First-principles data

crystal, space group, case, method, remark, result, measured
TaCrAlC, -, "(10-10)-cut slab, ca. 8 Å thick, in the ordered crystal's own setting, outermost Al sites occupied by Si", DFT-r2SCAN, -, density of states within about 0.2 eV of the Fermi level 0.535 states/eV per atom; spin polarisation near the Fermi level 11.60 %; largest spin moment on one atom 2.937 μB, -
ScInAl, P-6m2, "(11-20) surface, 9.3 Å film", DFT-PBEsol, doubtful, density of states within about 0.2 eV of the Fermi level 0.637 states/eV per atom, -
η-AuSn4, Ccce, -, r2SCAN+D3(BJ)+SOC, -, density of states within about 0.2 eV of the Fermi level 0.394 states/eV per atom, -
TaRh2Al, "I4/mmm, tetragonal", "(100) facet, thickness t = 10.1 Å", DFT-r2SCAN, -, density of states within about 0.2 eV of the Fermi level 0.607 states/eV per atom, -
MnFe2Ni, "P3m1, trigonal", "(11-20) facet, thickness t = 7.3 Å", vdW-DF-cx, -, density of states within about 0.2 eV of the Fermi level 1.032 states/eV per atom; spin polarisation near the Fermi level -61.61 %; largest spin moment on one atom 3.935 μB, -
ZrPtPdIn, "F-43m, cubic", -, HSE12+SOC, -, density of states within about 0.2 eV of the Fermi level 0.442 states/eV per atom; mean Fermi velocity 5.418 10⁵ m/s, -
La3Y2Au3, "Immm, orthorhombic", "(001) facet, thickness t = 10.9 Å", DFT-PBEsol, -, density of states within about 0.2 eV of the Fermi level 1.435 states/eV per atom, -
ThCr2Si2-type NdCo2P2, -, -, DFT-r2SCAN, -, density of states within about 0.2 eV of the Fermi level 0.402 states/eV per atom; spin polarisation near the Fermi level 12.88 %; largest spin moment on one atom 2.744 μB, "ordered moment 2.78 μB (for Nd, 2 K, neutron powder diffraction)"
Pt3AuZn2, "P4/mmm, tetragonal", "(110) facet, thickness t = 8.0 Å", DFT-PBEsol, -, density of states within about 0.2 eV of the Fermi level 0.402 states/eV per atom, -
RuIrCu, "P4/nmm, tetragonal", -, HISS, -, density of states within about 0.2 eV of the Fermi level 0.509 states/eV per atom, -
CaIn2Ir4Ge4, "I-42m, tetragonal", "(001) facet, thickness t = 13.1 Å", vdW-DF3-opt1, -, density of states within about 0.2 eV of the Fermi level 0.432 states/eV per atom, -
MnIr3, "P-6m2, hexagonal", "(11-20) facet, thickness t = 6.7 Å", DFT-r2SCAN, doubtful, density of states within about 0.2 eV of the Fermi level 1.062 states/eV per atom; spin polarisation near the Fermi level 16.30 %; largest spin moment on one atom 3.874 μB, -
Ti2Ni2Ga, "P4/mbm, tetragonal", "(100) facet, thickness t = 10.0 Å", DFT-HSE06, -, density of states within about 0.2 eV of the Fermi level 0.645 states/eV per atom, -
V5Cr4Zn, "P4/mmm, tetragonal", -, DFT-PBEsol, -, density of states within about 0.2 eV of the Fermi level 0.872 states/eV per atom, -
TaRhNiCu, "I-4m2, tetragonal", -, DFT-r2SCAN, -, density of states within about 0.2 eV of the Fermi level 0.437 states/eV per atom; mean Fermi velocity 4.861 10⁵ m/s, -
Ti5C4O, "Immm, orthorhombic", "(010) facet, thickness t = 8.5 Å", DFT-r2SCAN, -, density of states within about 0.2 eV of the Fermi level 0.204 states/eV per atom, -
La6RuSn2, P-62m, "(10-10) surface, 21.8 Å film", vdW-DF2, -, density of states within about 0.2 eV of the Fermi level 1.225 states/eV per atom, -
RuCo3Ni3, "R3m, rhombohedral", "(11-20) facet, thickness t = 3.8 Å", DFT-PBEsol, -, density of states within about 0.2 eV of the Fermi level 1.590 states/eV per atom; spin polarisation near the Fermi level -60.22 %; largest spin moment on one atom 1.918 μB, -
BaAu3Ge, "I4mm, tetragonal", "(100) facet, thickness t = 9.5 Å", DFT-HSE06, -, density of states within about 0.2 eV of the Fermi level 0.379 states/eV per atom, -
ScPd4Au3, "I4/mmm, tetragonal", "(100) facet, thickness t = 6.1 Å", DFT-HSE06, -, density of states within about 0.2 eV of the Fermi level 0.294 states/eV per atom, -
Cu3Ge, "Pm-3m, cubic", -, GAM, -, density of states within about 0.2 eV of the Fermi level 0.300 states/eV per atom; mean Fermi velocity 10.27 10⁵ m/s, -
tetragonal YC2, -, "(001) facet, thickness t = 9.2 Å", r2SCAN+rVV10, -, density of states within about 0.2 eV of the Fermi level 0.358 states/eV per atom, -
Nb11W, "Immm, orthorhombic", "(001) facet, thickness t = 14.7 Å", DFT-r2SCAN, -, density of states within about 0.2 eV of the Fermi level 1.044 states/eV per atom, -
Ti2Pt2In, "P4/mbm, tetragonal", "(100) facet, thickness t = 11.0 Å", DFT-r2SCAN, -, density of states within about 0.2 eV of the Fermi level 0.898 states/eV per atom, -